Calculated properties

Within anisotropic Eliashberg theory in r2SCAN, In2AsS (P4/mmm) is found to have a superconducting transition temperature from anisotropic Eliashberg theory with the r2SCAN functional of 1.1 K. Within linear response in r2SCAN, Ti$_3$AlC$_4$ (Pm$\bar{3}$m) is found to have a λ of 0.42. The (01-12) surface of ZnSnF6 (R-3) was studied in r²SCAN, where its IP equals 10.29 eV. Within r²SCAN, Sr$_3$Ge$_4$O$_{12}$ (Im$\bar{3}$m) is found to have an incompressibility of 183 GPa. Within r2SCAN+U, MnFe3O5 (Cmcm) is found to have a maximum zone-center phonon frequency without the nonanalytic correction of 634 cm^-1, a fraction of the total IR intensity in the strongest line of 23 %, an integrated molar absorption coefficient of the strongest IR line of 1780 km/mol per formula unit, a summed intensity of all IR-active modes per unit volume of 85.60 km/mol per Å³ and a strongest IR peak wavenumber of 299 cm^-1. Within phonons alone in r2SCAN, at 300 K, V$_2$RhC (P6$_3$/mmc) is found to have an electron MFP at 300 K (r²SCAN, incl. SOC correction if any) of 4.7 nm and a phonon-limited electrical resistivity at 300 K of 23.42 uOhm cm. Within r²SCAN, Sr3Cu2Si3 (Amm2) (remark: the magnetic order is undecided) is found to have a magnetization M of 0.06 μB/atom. chalcopyrite CuGaTe$_2$ (bands: hse06, direction: fastest, kelvin: 300, field: 100, length: 50) was studied in ensemble Monte Carlo (on r2SCAN's valleys corrected by HSE06), where its electron v$_d$,max equals 0.87 10⁷ cm/s, its electric field to reach 90% of the maximum electron drift velocity equals 2.5 kV/cm, its field E$_p$ at the maximum of the electron velocity-field characteristic equals 3.5 kV/cm, its percentage fall in electron velocity from its maximum on doubling the field equals 22 %, its electron drift velocity v$_d$ at E = 100 kV/cm equals 0.38 10⁷ cm/s and its mean electron energy ⟨E⟩ (F = 100 kV/cm) equals 0.400 eV. Within r2SCAN+rVV10, CaSb3 (P-1) is found to have a calculated energy band gap of 0.00 eV. Ag2ZnMnO4 (P2/m) was studied in Boltzmann equation in r2SCAN+U (remark: without scattering by spins), where its κ$_{lat}$ anisotropy ratio (max/min) at 300 K from BTE calculations using r2SCAN with a Hubbard U correction equals 2.75, its lowest directional κ$_L$ at 300 K (r2SCAN+U, phonon BTE) equals 7.31 W m-1 K-1 and its average κ$_{lat}$ (r2SCAN+U, 300 K) equals 13.67 W m-1 K-1. Within r²SCAN, the (103) surface of Fe4CoSiB2 (I4/mcm) is found to have a specific surface energy of 2.35 J m⁻². Within PBEsol, BaPtBi (P$\bar{6}$m2) is found to have a magnetization M of 0.00 μB/atom. Within r²SCAN, ErFe6Sn4Ge2 (P6/mmm) is found to have an incompressibility of 108 GPa. the (110) Mg$_2$ZnSeS$_2$ surface (Cmc2$_1$) was studied in r²SCAN, where its IP equals 6.65 eV. NiInF$_6$ (P$\bar{1}$) was studied in r²SCAN, where its volume equals 12.3 A^3/atom. Sb$_2$AsS$_2$ (C2/m) was studied in r2SCAN+rVV10, where its mass per unit volume equals 5.18 g/cm³, its energy relative to competing phases equals -9 meV/atom and its E$_{coh}$ equals 3.19 eV per atom. In experiments on it, the density is 5.21 g/cm³ (pääkkönenite, calculated from X-ray cell). Nd4SbTe3 (Cmmm) was studied in r2SCAN+rVV10, where its area-averaged γ of the equilibrium crystal shape (ECS) equals 0.62 J m⁻², its flatness of the equilibrium crystal habit equals 1, its Wulff shape elongation equals 1.05, its Wulff shape sphericity Ψ equals 0.81 and its formation energy of a 5 nm nanoparticle equals -1.477 eV per atom. Within ensemble Monte Carlo (on r2SCAN's valleys corrected by HSE06), Zn$_3$BeS$_4$ (I$\bar{4}$2m) (bands: hse06, direction: fastest, kelvin: 300, field: 100, length: 50) is found to have a longitudinal electron mobility (∥ E, Monte Carlo) of 370 cm² V⁻¹ s⁻¹. FeAsO$_4$ (Imma) was studied in r2SCAN+U, where its highest magnetic moment on any atom equals 4.04 μB, its saturation magnetization equals 0.00 T and its energy gain of the FM state over the most stable alternative spin configuration equals -44 meV per magnetic atom. In experiments on FeAsO4 (P21/c), the ordered moment is 4.01 μB (for Fe, 4.2 K, time-of-flight neutron powder diffraction). matlockite (PbClF) (P4/nmm) was studied in HSE06, where its calculated smallest direct band-gap energy E$_g$,dir equals 4.59 eV. In the lab, it shows an optical gap of 4.59 eV (single crystal, transmission edge). Mg$_3$Bi$_2$O (Cmcm) was studied in r2SCAN+rVV10, where its energy width ΔE of the transparent range above the lowest plasmon resonance equals 0.00 eV, its width of the spectral range with hyperbolic behavior equals 1.90 eV, its C* (CIE L*C*h) equals 24, its lightness in CIE L*a*b* colour space equals 78, its CIELAB a* equals -1 and its b* equals 24. Within r²SCAN, Ti$_{10}$In$_3$Sb$_3$ (P$\bar{6}$2m) is found to have an enthalpy of formation of -0.37 eV per atom. Within r²SCAN, La$_3$IrSn (Pnma) is found to have an incompressibility of 50 GPa. the (01$\bar{1}$5) Ag$_3$Se$_4$Cl surface (R3m) was studied in r²SCAN, where its specific surface energy equals 0.15 J m⁻². Within AMSET without the carriers' screening of phonons (r2SCAN's bands fitted to HSE06's, with spin-orbit coupling), WSeS (P$\bar{3}$m1) is found to have a Seebeck coefficient calculated with AMSET at 300 K and a hole concentration of 10¹⁹ cm⁻³ of 287 μV K⁻¹, a polar optical phonon scattering rate of holes in the pure crystal at 300 K of 1.1 per ps and a ratio of POP to total scattering rate for holes in the pristine crystal at T = 300 K of 26 %. K$_2$CuP (Cmcm) was studied in HSE06, where its calculated energy band gap equals 1.88 eV. Within r2SCAN+rVV10, Ag$_3$SnTe$_4$ (I$\bar{4}$2m) is found to have a magnetization M of 0.00 μB/atom. Within r2SCAN+rVV10, ordered ZnSe$_{0.2}$S$_{0.8}$ (I$\bar{4}$m2) is found to have an enthalpy of formation of -0.94 eV per atom. Within r²SCAN, Ca$_5$Sn$_2$ (Cccm) is found to have an incompressibility of 31 GPa. Within r²SCAN, BeZnSn$_2$As$_4$ (I$\bar{4}$) is found to have a mass per unit volume of 5.35 g/cm³, an energy relative to competing phases of 5 meV/atom and an E$_{coh}$ of 3.16 eV per atom. triclinic Rb-feldspar (RbAlSi$_3$O$_8$) was studied in r²SCAN, where its enthalpy of formation equals -3.05 eV per atom. Within r2SCAN+U, Na$_2$Cu$_5$Si$_4$O$_{14}$ (P$\bar{1}$) (remark: without scattering by spins) is found to have a κ$_{ph}$,a (300 K, r2SCAN+U BTE) of 4.64 W m-1 K-1, a b-axis κ$_L$ at 300 K from the phonon BTE with r2SCAN+U of 3.46 W m-1 K-1, a r²SCAN+U Boltzmann transport lattice thermal conductivity κ$_{lat}$ along [001] at 300 K of 4.83 W m-1 K-1, a phonon thermal conductivity κ$_{ph}$ in the direction where it is highest, from the Boltzmann equation with r2SCAN+U at 300 K of 7.30 W m-1 K-1 and an average lattice thermal conductivity of the isotopically pure crystal at 300 K (BTE, r2SCAN+U) of 5.32 W m-1 K-1.